- Cu (space group Fm-3m), at 16 GPa: r2SCAN density of electronic states g(E) within roughly 0.2 eV on either side of the Fermi level 0.271 states/eV per atom, average electron speed at the Fermi level 11.66 10⁵ m/s, Drude plasma energy ħω_p averaged over directions 9.619 eV, direction-averaged ρλ 6.230 10⁻¹⁶ Ω m²; vs experiment: Cu (Fm-3m) at ambient pressure: plasma energy = 8.9 eV
- Ti2InC (space group P63/mmc), (0001) in-plane biaxial strain of +2%: PBEsol density of electronic states g(E) within roughly 0.2 eV on either side of the Fermi level 0.311 states/eV per atom, ΔE vs. the undeformed cell 12.24 meV atom⁻¹, average of the two in-plane principal stresses (tension taken as positive) 6.460 GPa
- hexagonal close-packed rhenium, 4 GPa: PBE density of electronic states g(E) within roughly 0.2 eV on either side of the Fermi level 0.861 states/eV per atom, average electron speed at the Fermi level 5.436 10⁵ m/s
- L12 scandium trialuminide: PBEsol density of electronic states g(E) within roughly 0.2 eV on either side of the Fermi level 0.316 states/eV per atom, average electron speed at the Fermi level 7.531 10⁵ m/s, G_VRH 73.43 GPa, VRH-averaged elastic modulus E 173.9 GPa, c11 185.2 GPa, c12 45.12 GPa; vs experiment: shear modulus = 68 GPa, Young's modulus = 166 GPa (L1_2, 298 K)
- TiHfCN (space group P4/mmm): PBE density of electronic states g(E) within roughly 0.2 eV on either side of the Fermi level 0.282 states/eV per atom, average electron speed at the Fermi level 6.882 10⁵ m/s
- B2 RuZr (space group Pm-3m): RPBE density of electronic states g(E) within roughly 0.2 eV on either side of the Fermi level 0.317 states/eV per atom, average electron speed at the Fermi level 6.403 10⁵ m/s, Drude plasma energy ħω_p averaged over directions 4.533 eV, direction-averaged ρλ 17.99 10⁻¹⁶ Ω m²
- CaZn2Sb2 (space group P-3m1), (0001) in-plane biaxial strain of -1%: PBEsol density of electronic states g(E) within roughly 0.2 eV on either side of the Fermi level 0.037 states/eV per atom, ΔE vs. the undeformed cell 1.624 meV atom⁻¹, average of the two in-plane principal stresses (tension taken as positive) -1.098 GPa
- tin monosulfide (space group P42/mmc): revPBE density of electronic states g(E) within roughly 0.2 eV on either side of the Fermi level 0.483 states/eV per atom, average electron speed at the Fermi level 4.934 10⁵ m/s
- HfTaC2 (space group P4/mmm): PBE density of electronic states g(E) within roughly 0.2 eV on either side of the Fermi level 0.270 states/eV per atom, average electron speed at the Fermi level 7.934 10⁵ m/s
- B2 ScRu: PBEsol density of electronic states g(E) within roughly 0.2 eV on either side of the Fermi level 0.904 states/eV per atom, average electron speed at the Fermi level 5.317 10⁵ m/s, Drude plasma energy ħω_p averaged over directions 7.562 eV, direction-averaged ρλ 6.189 10⁻¹⁶ Ω m²
- TiRu3Nb2 (space group P-3m1): PBE+rVV10L density of electronic states g(E) within roughly 0.2 eV on either side of the Fermi level 1.181 states/eV per atom
- gold, (110) in-plane biaxial strain of -1.5%: PBE+SOC density of electronic states g(E) within roughly 0.2 eV on either side of the Fermi level 0.292 states/eV per atom, average electron speed at the Fermi level 13.10 10⁵ m/s